Calculated properties

- Na2BaSnCl6 (space group R3): HSE06 density 2.854 g/cm³, mean distance to the nearest neighbour 2.799 Å, lattice constant a 7.366 Å, lattice constant c 19.12 Å, mean distance from the Ba site to its 6 nearest neighbours 3.082 Å
- SnCd3Te4 (space group I-42m, tetragonal): r²SCAN density 5.289 g/cm³, mean distance to the nearest neighbour 2.879 Å, lattice constant a 6.729 Å, lattice constant c 13.40 Å, mean distance from the Sn site to its 4 nearest neighbours 3.090 Å
- Al6GaP4As3 (space group R3m, rhombohedral): r²SCAN density 3.201 g/cm³, mean distance to the nearest neighbour 2.393 Å, lattice constant a 3.933 Å, lattice constant c 67.42 Å, mean distance from the Al site to its 4 nearest neighbours 2.405 Å
- KRb2F3 (space group I4/mmm, tetragonal): HSE06 density 2.479 g/cm³, mean distance to the nearest neighbour 2.796 Å, lattice constant a 4.902 Å, lattice constant c 14.89 Å, mean distance from the Rb site to its 5 nearest neighbours 2.662 Å
- Lu2InS (space group R-3m, rhombohedral): r²SCAN density 8.983 g/cm³, mean distance to the nearest neighbour 2.777 Å, lattice constant a 3.696 Å, lattice constant c 23.29 Å, mean distance from the Lu site to its 3 nearest neighbours 2.658 Å
- Sc4N3 (space group Pm-3m): r²SCAN density 4.039 g/cm³, mean distance to the nearest neighbour 2.251 Å, lattice constant a 4.501 Å, mean distance from the Sc site to its first shell of neighbours 2.251 Å
- CaAgGaTe3 (space group Cm, monoclinic): r²SCAN density 4.755 g/cm³, mean distance to the nearest neighbour 2.721 Å, lattice constant a 15.21 Å, lattice constant b 4.521 Å, lattice constant c 6.776 Å, β of the conventional cell 115.9 °
- In2Br4ICl (space group Cm, monoclinic): HSE06+D3 density 4.441 g/cm³, mean distance to the nearest neighbour 2.664 Å, lattice constant a 6.832 Å, lattice constant b 11.84 Å, lattice constant c 6.977 Å, β of the conventional cell 109.5 °
- r-BS (space group R-3m, rhombohedral): r2SCAN+rVV10 density 2.604 g/cm³, mean distance to the nearest neighbour 1.823 Å, lattice constant a 3.048 Å, lattice constant c 20.38 Å, shortest distance from B to another atom 1.698 Å; vs experimental value: a = 3.059, c = 20.371 Å (rhombohedral r-BS, hexagonal setting, powder X-ray diffraction)
- PdCd2 (space group P-3m1): r²SCAN density 9.797 g/cm³, mean distance to the nearest neighbour 2.789 Å, lattice constant a 3.048 Å, lattice constant c 6.978 Å, mean distance from the Cd site to its 12 nearest neighbours 3.017 Å
- LiZrAsO5 (space group C2/c): r²SCAN density 3.918 g/cm³, mean distance to the nearest neighbour 1.774 Å, lattice constant a 7.827 Å, lattice constant b 8.227 Å, lattice constant c 7.616 Å, β of the conventional cell 119.0 °
- KRhSe2 (space group P-3m1): HSE06 density 5.425 g/cm³, mean distance to the nearest neighbour 2.706 Å, lattice constant a 3.816 Å, lattice constant c 7.280 Å, mean distance from the Se site to its 3 nearest neighbours 2.517 Å
- TlGa2AlAs4 (space group I-42m, tetragonal): r²SCAN density 5.682 g/cm³, mean distance to the nearest neighbour 2.485 Å, lattice constant a 5.803 Å, lattice constant c 11.64 Å, mean distance from the Tl site to its 4 nearest neighbours 2.671 Å
- HgZn3Se3Te (space group R3m, rhombohedral): r²SCAN density 6.140 g/cm³, mean distance to the nearest neighbour 2.488 Å, lattice constant a 4.171 Å, lattice constant c 41.00 Å, mean distance from the Hg site to its 4 nearest neighbours 2.680 Å
- ZrPt6Si4 (space group P-6m2, hexagonal): r²SCAN density 13.58 g/cm³, mean distance to the nearest neighbour 2.447 Å, lattice constant a 7.174 Å, lattice constant c 3.770 Å, mean distance from the Pt site to its first shell of neighbours 2.671 Å
- SeP2O6F2 (space group P-3, trigonal): HSE06+D3 density 3.156 g/cm³, mean distance to the nearest neighbour 1.562 Å, lattice constant a 4.943 Å, mean distance from the Se site to its 6 nearest neighbours 1.997 Å
- MgCu2SiS4 (space group I-42m, tetragonal): r²SCAN density 3.437 g/cm³, mean distance to the nearest neighbour 2.222 Å, lattice constant a 5.392 Å, lattice constant c 10.23 Å, mean distance from the Mg site to its 4 nearest neighbours 2.461 Å; vs experimental value: MgCu2SiS4 (phase not stated): density 3.392 g/cm³ (X-ray density, orthorhombic)
- Ca2HfZrSbP3 (space group Pm, monoclinic): r²SCAN density 5.142 g/cm³, mean distance to the nearest neighbour 2.733 Å, lattice constant a 6.832 Å, lattice constant b 3.917 Å, lattice constant c 7.181 Å, β of the conventional cell 108.4 °
- CsSbS2 (space group R-3m, rhombohedral): HSE06 density 4.558 g/cm³, mean distance to the nearest neighbour 2.955 Å, lattice constant a 4.085 Å, lattice constant c 24.11 Å, mean distance from the Sb site to its 6 nearest neighbours 2.786 Å
- KF2 (space group R-3m, rhombohedral): PBEsol density 2.050 g/cm³, mean distance to the nearest neighbour 2.090 Å, lattice constant a 4.304 Å, lattice constant c 23.36 Å, mean distance from the K site to its 5 nearest neighbours 2.633 Å
- Ti2SiPTe2 (space group P-4m2, tetragonal): r2SCAN+D3(BJ) density 5.693 g/cm³, mean distance to the nearest neighbour 2.633 Å, lattice constant a 3.504 Å, lattice constant c 9.741 Å, mean distance from the Ti site to its 8 nearest neighbours 2.710 Å
- pyrochlore Lu2Hf2O7: r²SCAN density 9.774 g/cm³, mean distance to the nearest neighbour 2.111 Å, lattice constant a 10.36 Å, mean distance from the Hf site to its 6 nearest neighbours 2.061 Å; vs experimental value: Lu2Hf2O7 (defect-fluorite, Fm-3m): density 9.95 g/cm³
- NaBiSe2 (space group R-3m, rhombohedral): PBEsol density 6.136 g/cm³, mean distance to the nearest neighbour 2.957 Å, lattice constant a 4.167 Å, mean distance from the Bi site to its 6 nearest neighbours 2.936 Å; vs experimental value: NaBiSe2 (NaCl type, disordered cations, Fm-3m): density 6.4 g/cm³ (powder, pycnometer)
- SrCa2Zn2Ga2 (space group R-3m, rhombohedral): r²SCAN density 4.062 g/cm³, mean distance to the nearest neighbour 2.845 Å, lattice constant a 4.530 Å, lattice constant c 30.22 Å, mean distance from the Ca site to its 10 nearest neighbours 3.280 Å
- Sr4Li3AgAs4 (space group Imm2, orthorhombic): PBEsol density 4.629 g/cm³, mean distance to the nearest neighbour 2.796 Å, lattice constant a 4.464 Å, lattice constant b 16.21 Å, lattice constant c 7.721 Å, mean distance from Sr to its 12 nearest neighbours 3.278 Å
- SrPbC4N4S4 (space group C2): HSE06 density 3.186 g/cm³, mean distance to the nearest neighbour 1.518 Å, lattice constant a 10.10 Å, lattice constant b 6.556 Å, lattice constant c 8.298 Å, β of the conventional cell 89.88 °
- Ag2HgSiTe4 (space group I-42m, tetragonal): HSE06 density 6.257 g/cm³, mean distance to the nearest neighbour 2.640 Å, lattice constant a 6.300 Å, lattice constant c 12.77 Å, mean distance from Ag to its 4 nearest neighbours 2.785 Å
- SrCuGa2Sn (space group Imm2, orthorhombic): PBEsol density 6.465 g/cm³, mean distance to the nearest neighbour 2.639 Å, lattice constant a 4.355 Å, lattice constant b 4.415 Å, lattice constant c 10.94 Å, mean distance from the Cu site to its 5 nearest neighbours 2.534 Å
- ordered Mg0.25Zn0.75Te (space group P-43m, cubic), under biaxial strain of +1.5% in the (110) plane: r²SCAN density 4.986 g/cm³, mean distance to the nearest neighbour 2.684 Å, shortest distance from Mg to its first shell of neighbours 2.774 Å, longest distance from Mg to its first shell of neighbours 2.788 Å, strain normal to the (110) plane -1.072 %
- NaS (space group R3m, rhombohedral): HSE06 density 2.008 g/cm³, mean distance to the nearest neighbour 2.488 Å, lattice constant a 4.440 Å, lattice constant c 16.00 Å, mean distance from the S site to its first shell of neighbours 2.140 Å; vs experimental value: NaS (α, Na2O2 type, P-62m): density 2.01 g/cm³
- KNaZn2As2 (space group P-3m1, trigonal): r²SCAN density 3.993 g/cm³, mean distance to the nearest neighbour 2.727 Å, lattice constant a 4.183 Å, lattice constant c 9.405 Å, mean distance from the As site to its 3 nearest neighbours 2.416 Å
- Na8SF6 (space group R-3, rhombohedral): r²SCAN density 2.355 g/cm³, mean distance to the nearest neighbour 2.233 Å, lattice constant a 9.581 Å, lattice constant c 8.779 Å, mean distance from the Na site to its first shell of neighbours 2.201 Å